DFT results

SnGe13 (Imm2), neutral Ge vacancy (site 3 of 7), 28-atom cell, Sn-rich | optB88-vdW (remark: doubtful: it includes the strain energy of another functional's geometry) | E_form 0.9 eV
TiWN (I41md) | GGA-PBEsol | bulk modulus 270 GPa
Rh4SiP (R-3m), S-for-P substitution (SP), 1/4 substitution | DFT-LDA | DOS within ~0.4 eV of EF 0.522 states/eV per atom
LiAl3In2S4Se4 (P-4) | DFT-LDA (remark: doubtful: it includes the strain energy of another functional's geometry) | mixing enthalpy with respect to P-42m LiIn5S4Se4 and P-42m LiAl5S4Se4 4.295 meV/atom
ScPt6Al (P4/mmm), neutral interstitial B (B(i)), 32-atom simulation cell, with respect to the elemental phases | rev-vdW-DF2 (remark: doubtful: it includes the strain energy of another functional's geometry) | E_form 0.1 eV
RbGeBr2I (P21/m), neutral I antisite on the Ge site (IGe), supercell of 30 atoms | HSE | theoretical largest eigenvalue gap in the neighborhood of the Fermi level 1.012 eV | theoretical highest occupied to lowest unoccupied eigenvalue gap 0.932 eV | total magnetic moment per cell 1 Bohr magnetons | maximum local spin moment 0.192 Bohr magnetons
Sr3Rh4Zn2 (001) surface (C2/m), 8.3 Å thick film | PET-OMAD-S (machine-learned potential) | specific surface energy 1.0 J m-2
C15 NbCo2 (Fd-3m), Ag substituting for Co, 1 in 16 | r2SCAN-L (remark: doubtful: it includes the strain energy of another functional's geometry) | energy of substitution 2.0 eV
Mg6PtGa2 (P31m), Pb-for-Mg substitution (PbMg) (13-fold site), 1/36 substitution | BLYP (remark: doubtful: it includes the strain energy of another functional's geometry) | energy of substitution 0.5 eV
Sr2CdO3 (Imm2), Hg-for-Cd substitution (HgCd), 1/5 substitution | GGA-PBEsol | lattice parameter along the a axis 3.597 Å | unit-cell parameter b 14.71 Å | c 3.597 Å | average of the 6 shortest interatomic distances from the doping site 2.621 Å | volumetric strain based on volume per atom 2.242 %
YScTe (100) surface (P4/nmm), 6.3 Å thick film | r²SCAN | workfunction 3.4 eV
AgMnO2 (010) surface (C2/m), 8.6 Å thick film | vdW-DF-C09 (remark: not the ground state) | maximum local spin moment 3.686 Bohr magnetons
CdHg3Zn2S6 (P3m1), Au substituting for Zn (site 2 of 2), 1 in 6 | r²SCAN | theoretical largest eigenvalue gap in the neighborhood of the Fermi level 0.583 eV | theoretical highest occupied to lowest unoccupied eigenvalue gap 0.000 eV
RhPtNi2 (P4mm), (110) surface, 7.5 Å film | GGA-PBEsol | average nearest-neighbor distance 2.437 Å | film thickness (nucleus to nucleus) 5.673 Å | shortest interatomic distance 2.349 Å
LiLa2SbO6 (P21/c) | HSE | volume per atom 13 A^3/atom [experimental value: volume 12.81 Å³/atom (diffraction)]
Pb2CdSnTe4 (P4mm) | BEEF-vdW | DOS within ~0.2 eV of EF 0.096 states/eV per atom
SrLaAgSe3 (C2/m), neutral La-site vacancy (VLa), 36-atom simulation cell, with respect to the elemental phases | HSE (remark: doubtful: it includes the strain energy of another functional's geometry) | E_form 8.3 eV
Hf2ZrAl (P4/mmm) | GGA-PBEsol | DOS within ~0.4 eV of EF 0.781 states/eV per atom
Ag3Cu3Sn2 (P4mm), Cd-for-Sn substitution (CdSn) (next to 4 Ag and 8 Cu), 1/8 substitution | DFT-LDA | DOS within ~0.4 eV of EF 0.267 states/eV per atom
Mg2Hg4SeS5 (P1) | GGA-PBEsol | bulk modulus 57 GPa
D019 Fe3Ge (10-11) surface, 12.0 Å thick film | optPBE-vdW (remark: doubtful: it includes the strain energy of another functional's geometry) | specific surface energy 2.0 J m-2
ordered W0.75Mo0.25C (P-6m2), neutral Mo-site vacancy (VMo), 32-atom simulation cell, with respect to the elemental phases | HSE (remark: doubtful: it includes the strain energy of another functional's geometry) | E_form 7.0 eV
CuSbS2 (C2/c), (110) surface, 9.8 Å film | SOGGA | VBM depth below vacuum 4.7 eV [experimental value: CuSbS2 (Pnma): ionisation energy 4.98 eV (thermally treated, after in vacuo surface cleaning, residual Na and oxide, XPS)]
TaIr3 (0001) surface (R-3m), 4.5 Å thick film | HSE12s (remark: doubtful: it includes the strain energy of another functional's geometry) | specific surface energy 2.9 J m-2
Ta4Cr3 (P6/mmm) | PET-OMat-S (machine-learned potential) | volume per atom 16 A^3/atom
ordered Hf0.5Ti1.5Mn (101) surface (P4/mmm), 5.7 Å thick film | r²SCAN (remark: doubtful) | DOS within ~0.2 eV of EF 0.738 states/eV per atom | spin polarization around the Fermi energy -5.54 % | maximum local spin moment 4.065 Bohr magnetons
RbKAuP (Amm2) | DD-PBE0 | theoretical largest eigenvalue gap in the neighborhood of the Fermi level 1.755 eV | theoretical highest occupied to lowest unoccupied eigenvalue gap 1.755 eV
Fe4Co5 (110) surface (I4/mmm), 11.9 Å thick film | PET-OMat-S (machine-learned potential) | specific surface energy 2.2 J m-2
Zr3Ir2PdAl3 (10-10) surface (P-62m), 12.3 Å thick film | r2SCAN+SOC | theoretical band gap Eg 0.0 eV
barium hexafluorostannate (BaSnF6) (Fm-3m), (001) surface, 9.1 Å thick film | r²SCAN | CBM depth below vacuum 3.0 eV
ZrSe2I2, Hf-for-Zr substitution (HfZr) in a sheet, doped with 16.7% hafnium | GGA-PBEsol | CBM depth below vacuum 4.4 eV
ScNi2Ga (Fm-3m), Hf-for-Sc substitution (HfSc), 1/8 substitution | HSE | DOS within ~0.4 eV of EF 0.453 states/eV per atom